1. BN, sheet, -1.5% biaxial strain in its plane: r²SCAN ionization energy 6.0 eV
2. TiSi2O6 (C222, No. 21), ε_biax = -1% in the (001) plane: GGA-PBE longest distance from Si to its first shell of neighbours 1.632 Å, strain normal to the (001) plane 1.234 %
3. MoTe2 (molybdenum(IV) telluride), 2D sheet, +2.4% in-plane biaxial strain: GGA-PBE mean distance to the nearest neighbour 2.747 Å, height between the outermost atoms 3.552 Å, shortest distance from Te to its first shell of neighbours 2.747 Å, longest distance from Te to its first shell of neighbours 2.747 Å
4. InAlZnO4 (R3m): GGA-PBEsol hole mass (harmonic mean over directions) 2.151 m_e
5. CdZnSeTe (Pmm2), -0.8% biaxial strain in the (100) plane: BLYP+D3 lowest optical phonon at the zone centre (negative if imaginary) 42.00 cm⁻¹
6. CaTi2O4 (Cmcm, No. 63), uniaxial strain ∥ [010]: +0.8%: GGA-PBE volume 11 Å³/atom; vs experiment: unstrained CaTi2O4 (Cmcm): volume 10.87 Å³/atom (diffraction)
7. MgCdTe2 (P3m1, No. 156): r²SCAN computed band gap 1.9 eV
8. Ge8Si7C (Cm, No. 8): GFN1-xTB (tight binding) volume 21 Å³/atom
9. AgBiS2 (silver bismuth sulphide) (I4_1/amd, No. 141): GGA-PBEsol (remark: doubtful: the gap is so narrow that the bands may be crossed or inverted) computed band gap 0.1 eV; vs experiment: AgBiS2 (alloy, Fm-3m): band gap 0.98 eV (295 K, UV-Vis-NIR absorption)
10. NaMn3Co4O12 (Im-3, No. 204): PBE+U lattice constant a 7.292 Å
11. P2Pd (I4/mmm, No. 139): PBE+D3(BJ) (remark: without LO-TO splitting) top optical phonon 241 cm-1
12. ilmenite-type MnCoO3: GGA-PBEsol largest spin moment on one atom 2.647 μB